Simulation summary

According to r2SCAN, MoP2 [Cmc21] (+2% biaxial strain in the (100) plane, other dimensions held) has a minimum optical phonon frequency ω_min at the Γ point (imaginary modes negative) of 203.7 1/cm.
At the HISS level, CaAuB [P-6m2] (in the unit cell of CaIrB) shows a density of states within about 0.2 eV of the Fermi energy of 0.443 states/eV per atom.
According to AM05, HfSiC2 [Cm] (remark: doubtful: it includes the strain energy of another functional's geometry) has a ΔHf of -0.05 eV atom⁻¹.
According to AM05, rubidium tetrachlorozincate [I4/mmm] has a ΔHf of -1.74 eV atom⁻¹.
According to r2SCAN+D3(BJ), LaH2Br [R-3m] (under an applied pressure of 3 GPa) has a minimum optical phonon frequency ω_min at the Γ point (imaginary modes negative) of 48.46 1/cm.
According to PET-OMAD-S (machine-learned potential), Cu2IrMg [P4/mmm] has a volume of 13.2 Å^3/atom.
At the PBEsol level, ZrVNbN3 [P3m1] (on the lattice of ZrTiNbN3) shows a density of states within about 0.2 eV of the Fermi energy of 0.603 states/eV per atom.
According to PBEsol, ordered Cs1.5Li1.5P [R-3m] (remark: without LO-TO splitting) has a highest optical phonon frequency at Γ of 522 1/cm.
According to PBEsol, PdPt5Ag2 [Immm] (uniaxial strain ε = -1.6% along [001]) has a volume of 15.2 Å^3/atom.
At the PBEsol level, Lu2TaNbO8 [I-4] shows a volume of 11.7 Å^3/atom.
According to PET-MAD-S 1.6 (machine-learned potential), BaAu2GeSe4 [I222] has a minimum optical phonon frequency ω_min at the Γ point (imaginary modes negative) of 27.43 1/cm, a Tr(κL)/3 at 300 K of 0.836 W/mK and a directionally averaged lattice thermal conductivity at 300 K without isotope scattering of 0.845 W/mK.
According to r2SCAN, Sb2SO6 [C2/c] (-1.5% biaxial strain in the (010) plane) has a volume of 14.1 Å^3/atom.
At the PBEsol level, GaAl2N3 [Immm] (-0.8% uniaxial strain along [010]) shows an E_strained − E_unstrained of 0.574 meV atom⁻¹ and a uniaxial tensile stress (negative in compression) of -2.575 GPa.
According to PBEsol, Sn2Pt2S7Te [Cm] (+3.6% shear strain between [001] and [010]) has a minimum optical phonon frequency ω_min at the Γ point (imaginary modes negative) of 65.65 1/cm.
At the rVV10 level, Hf4N4AtBr3 [Fmm2] shows a ΔHf of -1.72 eV atom⁻¹.
At the GFN1-xTB (tight binding) level, Ga3AlPAs3 [Pmm2] shows a volume of 23.1 Å^3/atom.
According to PET-MAD-S 1.6 (machine-learned potential), Cs3KRb2Au3Cl3 [Cm] has a volume of 40.6 Å^3/atom.
At the r2SCANh level, GeZr3O8 [I-42m] (in the unit cell of HfZr3O8) shows a calculated bandgap energy of 5.35 eV.
According to PBEsol, Ca3ZnAl3In2 [P-62m] has a volume of 22.7 Å^3/atom.
According to r2SCAN, Cu2HgGeSe2Te2 [Fmm2] (-1.6% biaxial strain in the (010) plane) has a volume of 25.4 Å^3/atom.
According to WC, KAgZnSeS [P-1] has a calculated bandgap energy of 1.60 eV.
At the r2SCAN level, Y2TeS [R3m] shows an elastic stiffness c13 of 56.37 GPa, an elastic stiffness c33 of 145.0 GPa, an elastic stiffness c44 of 62.12 GPa, a Poisson's ratio (Hill) of 0.244, a polycrystalline longitudinal sound velocity of 5.081 km s⁻¹ and a vt (polycrystal) of 2.956 km s⁻¹.
At the PBEsol level, γ-MgH2 [Pbcn] (started as Pca21) shows a compression modulus of 49 GPa. Experimentally, it has a bulk modulus of 44 GPa (295 K).
At the r2SCAN+SOC level, YZrSnC [P-3m1] shows a volume of 20.1 Å^3/atom.